First-principles data

At the PBE level, a Pb(In) center (next to 1 In and 3 Se) in a sheet of In3GaSe3S (with 8.33% lead) shows a calculated largest energy gap near the Fermi level of 0.984 eV and a calculated electronic gap between occupied and empty levels of 0.000 eV.

According to AM05, GeSi7 (Pm) has a calculated largest energy gap near the Fermi level of 0.463 eV and a calculated electronic gap between occupied and empty levels of 0.463 eV.

According to PBEsol, a neutral Tl interstitial in RbTlTe (Pnma) (24-atom cell) has a calculated largest energy gap near the Fermi level of 0.742 eV and a calculated electronic gap between occupied and empty levels of 0.000 eV.

According to B3LYP, half-Heusler TiCoSb has a calculated largest energy gap near the Fermi level of 1.884 eV and a calculated electronic gap between occupied and empty levels of 1.884 eV.

At the PBE+D3(BJ) level, Li2PNO2 (Cmc21) shows a calculated largest energy gap near the Fermi level of 5.924 eV and a calculated electronic gap between occupied and empty levels of 5.924 eV.

Experimentally, undoped Se (hexagonal selenium, P3121) has a band gap of 1.8 eV (quoted experimental value). According to HSE06@PBE, an O(i)^0 center in trigonal Se (P3_121) (27-atom simulation cell) has a calculated largest energy gap near the Fermi level of 1.744 eV and a calculated electronic gap between occupied and empty levels of 1.744 eV.

According to PBE, TiSiC2 (P3m1) has a calculated largest energy gap near the Fermi level of 1.180 eV and a calculated electronic gap between occupied and empty levels of 1.180 eV.

According to PBE, In2AlN3 (P3m1) has a calculated largest energy gap near the Fermi level of 0.339 eV and a calculated electronic gap between occupied and empty levels of 0.339 eV.

According to HSE03, an atomically thin sheet of BiSb3Se6 has a calculated largest energy gap near the Fermi level of 0.905 eV and a calculated electronic gap between occupied and empty levels of 0.905 eV.

At the LDA level, BeGeS3 (R3m) shows a calculated largest energy gap near the Fermi level of 0.564 eV and a calculated electronic gap between occupied and empty levels of 0.564 eV.

At the HSE06 level, an In(Sn) center in ZrSnS2Se2 (P3m1) (1 out of 4) (remark: doubtful) shows a calculated largest energy gap near the Fermi level of 1.083 eV, a total spin magnetic moment of the cell of 0.000 μ_B and a maximum local spin moment of 0.000 μ_B.

According to HSE06@PBE, a neutral O vacancy (site 3 of 4) in BaPbZr2O6 (Amm2) (30-atom cell) (remark: doubtful) has a calculated largest energy gap near the Fermi level of 2.587 eV.